Calculations on LiIrSn4 (space group I4/mcm) with DFT-r2SCAN yield an incompressibility of 80 GPa. With DFT-r2SCAN, we obtain for L12 ScAl$_3$ an incompressibility of 94 GPa. Measurements on ScAl3 (Pm-3m) find a bulk modulus of 99 GPa (L1_2, 298 K). With DFT-r2SCAN, we obtain for orthorhombic BaCu$_3$Al$_2$ (space group Cmcm) an incompressibility of 69 GPa. Calculations on triclinic Zn$_4$Cr$_3$Mo(P$_2$O$_7$)$_4$ (space group P1) with r²SCAN+U yield an incompressibility of 114 GPa. Calculations on tetragonal Ti$_4$TaC$_4$ (space group I4/m) with DFT-r2SCAN yield an incompressibility of 227 GPa. With DFT-r2SCAN, we obtain for triclinic Zr$_{23}$S$_{32}$ (space group P1) an incompressibility of 85 GPa. With DFT-r2SCAN, we obtain for orthorhombic Sr$_2$SiO$_4$ (space group Pnma) an incompressibility of 82 GPa. Calculations on beta-Ta (space group P4$_2$/mnm) with DFT-r2SCAN yield an incompressibility of 205 GPa. In the lab, Ta (Im-3m) shows a bulk modulus of 196 GPa (single crystal, 298 K, ultrasonic pulse superposition). With DFT-r2SCAN, we obtain for CsMo3O9 (space group C2/m) an incompressibility of 40 GPa. Calculations on MgGa2SiAs4 (space group I-42m) with r²SCAN+rVV10 yield an incompressibility of 71 GPa. Calculations on laihunite (Fe$_3$Si$_2$O$_8$) with DFT-r2SCAN yield an incompressibility of 130 GPa. With r²SCAN+rVV10, we obtain for Ag8MoSb7S8 (space group P1) an incompressibility of 34 GPa.